r2SCAN run on orthorhombic CuPdY (Cmcm), (0 1 1) facet finished: γ_surf = 1.18 J m⁻²
r2SCAN run on cubic GaMn3C (Pm-3m), (3 1 0) facet finished: work function φ = 4.18 eV
r2SCAN+rVV10 run on orthorhombic Rb2PtC4N4 (Imma), (0 1 1) facet finished: γ_surf = 0.36 J m⁻²
HSE06 run on CaAl2Si2-type Cd2BaAs2 finished: theoretical band-gap energy = 0.99 eV; vs observed: band gap = 0.73 eV (powder, photoluminescence)